Computed values

With PBE0, we obtain for B8N6PAs (Pmm2) (remark: doubtful: the step to a band edge, which was taken from another method's bands, may not hold here) a theoretical energy gap of 1.63 eV.

With PBEsol, we obtain for AlGaPAs (Pmc21) (at 2 GPa) (remark: without LO-TO splitting) a top zone-centre optical mode of 445 cm⁻¹.

Calculations on GaAlO3 (R32) (R32 configuration, 75% heteroatomic pairs) with SevenNet-0 (machine-learned potential) yield a volume of 9.4 Å³ per atom.

Calculations on SnZnTe2 (I4/mcm) with PET-OMAD-S (machine-learned potential) yield a volume of 25.7 Å³ per atom.

Calculations on an atomically thin sheet of MoO3 (molybdic anhydride) (under an in-plane biaxial strain of +2.4%) with PBEsol yield an E_strained − E_unstrained of 8.442 meV per atom and an average in-plane stress (tensile positive) of 3.407 N/m.

With PBE, we obtain for BaCo2Bi2O (P4/mmm) ((001) plane strained biaxially by -1.5%) a DOS near EF (about ±0.2 eV) of 1.090 states/eV per atom, a spin polarisation near the Fermi level of -31.90 %, a largest single-site spin moment (m_max) of 1.353 μB, an E_strained − E_unstrained of 3.260 meV per atom and an average in-plane normal stress (+ tensile, − compressive) of -1.433 GPa.

Calculations on gray elemental selenium with LDA (remark: doubtful: it relaxed to a cell whose proportions differ from the given one's by over 8%) yield a volume of 23.1 Å³ per atom. As measured, it has a volume of 27.26 Å³/atom (diffraction).

With PBE0@PBE, we obtain for HgZnS2 (Cm) (+1.5% biaxial strain in the (010) plane) a theoretical min. direct gap of 1.984 eV.

With r2SCAN+rVV10, we obtain for Fe3GaO6 (R3) a largest single-site spin moment (m_max) of 4.033 μB.

Calculations on Pb2CaI6 (P3m1) with rev-vdW-DF2 yield an electron band mass of 0.34 m_e.

Calculations on ordered Ga0.5Al0.5P (R3m) with PBE (remark: doubtful: it includes the strain energy of another functional's geometry) yield a ΔHf of -0.33 eV atom⁻¹.

Calculations on anatase (titanium(IV) oxide) (input structure in space group C2/c) with PBEsol yield a volume of 11.3 Å³ per atom. Experimentally, TiO2 (I41/amd) has a volume of 11.36 Å³/atom (diffraction).

With PBEsol, we obtain for CaZnO2 (R-3m) (R3m configuration, 50% heteroatomic pairs) a total energy minus that of the R-3m configuration in which 25% of pairs are unlike of -12.09 meV per atom.

With LAK, we obtain for BaAg2GeS4 (I-42m) a hole effective mass (harmonic mean over directions) of 0.621 m_e.

With PBEsol, we obtain for ordered Sn0.5Ge2.5V2 (Imm2) a volume of 17.1 Å³ per atom.

Calculations on NiO (nickelous oxide) (P4/nmm) with vdW-DF-C09 yield a volume of 9.6 Å³ per atom. In experiments on NiO (Fm-3m), the volume is 9.08 Å³/atom (diffraction).

With PET-OMat-S (machine-learned potential), we obtain for MoCrSb4 (P2/m) (-1.5% biaxial strain in (001), no Poisson relaxation) an E_strained − E_unstrained of 5.495 meV per atom and an average in-plane normal stress (+ tensile, − compressive) of -2.659 GPa.

Calculations on alpha-caesium lead triiodide (under 1 GPa pressure) with GW (G0W0 from PBE) yield a theoretical min. direct gap of 1.828 eV.

With SevenNet-0 (machine-learned potential), we obtain for ordered W0.5Mo0.5 (Cmme) ((001) plane strained biaxially by +0.75%) a volume of 16.2 Å³ per atom.

Calculations on AuCu2AsSe3S (Cm) with PET-OMAD-S (machine-learned potential) yield a volume of 21.4 Å³ per atom.

With SevenNet-l3i5 (machine-learned potential), we obtain for ordered Hg0.8Mg0.2Se0.2Te0.8 (I-4) a volume of 35.3 Å³ per atom.

Calculations on Sr4AlTaO8 (C2/m) with r2SCAN yield a volume of 13.7 Å³ per atom.

Calculations on ScInAl2O6 (P-3m1) (+1% uniaxial deformation along [11-20]) with SevenNet-0 (machine-learned potential) yield a volume of 11.0 Å³ per atom.

With r2SCAN, we obtain for Ba2SrTi3O9 (Cmmm) (at 20 GPa) an electron band mass of 0.57 m_e.